Simulation summary

r²SCAN+U gives NbMnCa2O6 [P2_1/c] a stiffness matrix element C46 of -21.5 GPa.
DFT-r2SCAN predicts that Dy2NiAs2 [P63/mmc] has a stiffness matrix element C11 of 183 GPa, a stiffness matrix element C12 of 81.3 GPa, a stiffness matrix element C13 of 69.1 GPa, a stiffness matrix element C33 of 142 GPa and a stiffness matrix element C44 of 66.6 GPa.
DFT-r2SCAN gives Sr2Ag3Ge [Pmm2] a stiffness matrix element C11 of 42.7 GPa, a stiffness matrix element C12 of 27.5 GPa, a stiffness matrix element C13 of 33.9 GPa, a stiffness matrix element C22 of 106 GPa, a stiffness matrix element C23 of 39.1 GPa and a stiffness matrix element C33 of 93.8 GPa.
r²SCAN+rVV10 predicts that Ba2SiSe4 [P2_1/m] has a stiffness matrix element C44 of 20.0 GPa, a stiffness matrix element C55 of 22.1 GPa, a stiffness matrix element C66 of 11.6 GPa, a stiffness matrix element C15 of -15.5 GPa, a stiffness matrix element C25 of 0.7 GPa and a stiffness matrix element C35 of 2.0 GPa.
DFT-r2SCAN predicts that Fe4PdPt [F-43m] has a stiffness matrix element C11 of 270 GPa, a stiffness matrix element C12 of 150 GPa and a stiffness matrix element C44 of 117 GPa.
r²SCAN+rVV10 gives Ir2CaBaSi2 [P4mm] a stiffness matrix element C11 of 176 GPa, a stiffness matrix element C12 of 57.4 GPa, a stiffness matrix element C13 of 23.5 GPa, a stiffness matrix element C33 of 25.5 GPa, a stiffness matrix element C44 of 25.5 GPa and a stiffness matrix element C66 of 92.3 GPa.
r²SCAN+U predicts that BaV(PO4)2 [P-1] has a stiffness matrix element C44 of 40.6 GPa, a stiffness matrix element C55 of 31.7 GPa, a stiffness matrix element C66 of 56.6 GPa, a stiffness matrix element C14 of -8.7 GPa, a stiffness matrix element C15 of 0.2 GPa and a stiffness matrix element C16 of 1.7 GPa.
DFT-r2SCAN predicts that TaBa2N3 [C2/c] has a stiffness matrix element C46 of -0.8 GPa.
DFT-r2SCAN predicts that EuPt2 [Fd-3m] has a stiffness matrix element C11 of 214 GPa, a stiffness matrix element C12 of 112 GPa and a stiffness matrix element C44 of 71.7 GPa.
DFT-r2SCAN gives Al3AgPd2 [P4/mmm] a stiffness matrix element C11 of 182 GPa, a stiffness matrix element C12 of 132 GPa, a stiffness matrix element C13 of 130 GPa, a stiffness matrix element C33 of 165 GPa, a stiffness matrix element C44 of 82.0 GPa and a stiffness matrix element C66 of 85.5 GPa.
DFT-r2SCAN gives MnTiB3 [Cmcm] a stiffness matrix element C44 of 240 GPa, a stiffness matrix element C55 of 246 GPa and a stiffness matrix element C66 of 230 GPa.
r²SCAN+U predicts that 3R-FeCuO2 has a stiffness matrix element C11 of 221 GPa, a stiffness matrix element C12 of 82.7 GPa, a stiffness matrix element C13 of 120 GPa, a stiffness matrix element C33 of 465 GPa, a stiffness matrix element C44 of 25.0 GPa and a stiffness matrix element C14 of -0.4 GPa. In the lab, it shows a C12 of 110 GPa (100 K, ultrasonic sound velocity).